Simulation summary

We ran PBEsol on MgVGaO4 in Imma and found that its calculated band gap Eg is 0.0 eV.
When Zn2SiO4-II (at 2.5 GPa) is calculated with rigid-ion Morse (force field), the mean atomic volume is 11 A^3/atom. Experimentally, Zn2SiO4 (R-3) at ambient pressure has a volume of 12.42 Å³/atom (diffraction).
When orthorhombic ZrHfO2Se2 in Pmm2 (at 2.5 GPa) is calculated with PBEsol, the a-axis lattice constant is 3.905 angstrom, the unit cell dimension b is 3.915 angstrom, the c lattice constant is 7.487 angstrom, the density is 6.668 g cm⁻³, the mean nearest-neighbour distance is 2.204 angstrom and the shortest Se–neighbor distance in the first coordination shell is 2.663 angstrom.
We ran r2SCAN on monoclinic Al2Ga3N4Sb in Cm (+3% biaxial strain in the (001) plane) and found that its near-Fermi-level density of states (DOS, window half-width ≈ 0.2 eV) is 0.168 states/eV per atom.
When tetragonal Ru2CaSrO6 in P4/mmm (on the lattice of SrCaSn2O6) is calculated with r2SCAN, the mean nearest-neighbour distance is 2.188 angstrom and the average of the 6 shortest interatomic distances from the Ru site is 2.023 angstrom.
When KAuSe2O8 in P-1 (on the lattice of KAuS2O8) is calculated with HSE06, the calculated minimum direct band gap is 3.861 eV and the median photon energy hν for optical transitions is 9.308 eV.
We ran PBEsol on tetragonal TiGeO4 in I4_1/amd and found that its density is 4.885 g cm⁻³, its a-axis lattice constant is 6.346 angstrom, its c lattice constant is 6.228 angstrom and its average of the 8 shortest interatomic distances from the Ti site is 2.106 angstrom.
We ran HSE12s on monoclinic ordered Hf2.5Ti1.5Ta3 in Pm (on the lattice of Hf5Ti3Mo6) and found that its calculated band gap Eg is 0.0 eV.
We ran PBEsol on PdNi3B2 in Fmm2 (-1% uniaxial strain along [100]) and found that its near-Fermi-level density of states (DOS, window half-width ≈ 0.2 eV) is 0.587 states/eV per atom, its strain energy per atom is 0.815 meV/atom and its uniaxial tensile stress (negative in compression) is -2.538 GPa.
We ran PBEsol+D3(BJ) on hexagonal CdBrI in P6_3mc (at 4 GPa) and found that its calculated minimum direct band gap is 1.988 eV.
We ran PET-MAD-S 1.6 (machine-learned potential) on monoclinic HgCd2Mg2Te5 in Cm (-2% biaxial strain in the (001) plane) and found that its strain energy per atom is 3.786 meV/atom and its average in-plane stress (tensile positive) is -0.916 GPa.
When Sr2CoReO6 in I4/m is calculated with PBEsol, the calculated band gap Eg is 0.0 eV.
When monoclinic GaFeI6 in Cm (at 0.5 GPa) is calculated with HSE06+D3, the mean atomic volume is 43 A^3/atom.
We ran SevenNet-0 (machine-learned potential) on tetragonal CuNi4CoW2 in P4/mmm and found that its mean atomic volume is 12 A^3/atom.
When RbBrF in I4/mmm is calculated with r2SCAN, the electron band mass is 1.25 m0.
We ran vdW-DF-cx on tetragonal Ta7Si in I4/mmm (remark: doubtful: it includes the strain energy of another functional's geometry) and found that its enthalpy of formation is 0.0 eV/atom.